According to PET-MAD-S 1.6+D3(BJ) (machine-learned potential), As<sub>2</sub>Ga<sub>3</sub>P (space group P3m1) has a C<sub>44</sub> of 38.39 GPa, a Poisson's ratio (Voigt–Reuss–Hill average) of 0.242, an empirically predicted hardness H<sub>V</sub> of 6.602 GPa, an isotropic aggregate V<sub>P</sub> of 5.067 km s⁻¹, a v<sub>t</sub> (polycrystal) of 2.956 km s⁻¹ and a θ<sub>D</sub>^el of 350.7 K.
According to PET-OMAD-S (machine-learned potential), a sheet of HfSeTe (+1.2% biaxial strain in its plane) has a strain-induced change in total energy of 2.151 meV atom⁻¹ and an average in-plane stress (tensile positive) of 0.683 N/m.
According to PBEsol, Lu2Si2O7 (space group P21/m) has a lowest zone-centre optic mode frequency (negative when imaginary) of 81.89 cm^-1, an average high-frequency dielectric constant of 3.409 and a directionally averaged long-wavelength refractive index of 1.846. Experiment gives Lu2Si2O7 (C2/m) a refractive index of 1.74 (Ce-doped).
According to PBE, IrPt<sub>2</sub> (space group Immm) has a D(E) averaged from about 0.2 eV below to about 0.2 eV above E<sub>F</sub> of 1.737 states/eV per atom and an average electron speed at the Fermi level of 3.543 10⁵ m/s.
At the PBEsol level, BaKNbO<sub>6</sub>Zr (space group F-43m) shows a lowest zone-centre optic mode frequency (negative when imaginary) of 103.6 cm^-1, an average high-frequency dielectric constant of 5.358, a directionally averaged long-wavelength refractive index of 2.315 and a birefringence n<sub>∥</sub> − n<sub>⊥</sub> relative to the optic axis of 0.000.
According to PBEsol, cubic perovskite cesium lead tribromide (+1.5% shear deformation between [001] and [110]) has a CBM effective mass of 0.19 mₑ.
At the PBE+D4 level, γ-cuprous chloride shows a calculated E<sub>g</sub>^dir of 0.532 eV. In experiments on it, the band gap is 3.4 eV.
At the AM05 level, C<sub>2</sub>MgSc<sub>2</sub> (space group P-6m2) (under biaxial strain of +0.5% in the (0001) plane) shows a lowest zone-centre optic mode frequency (negative when imaginary) of 108.2 cm^-1.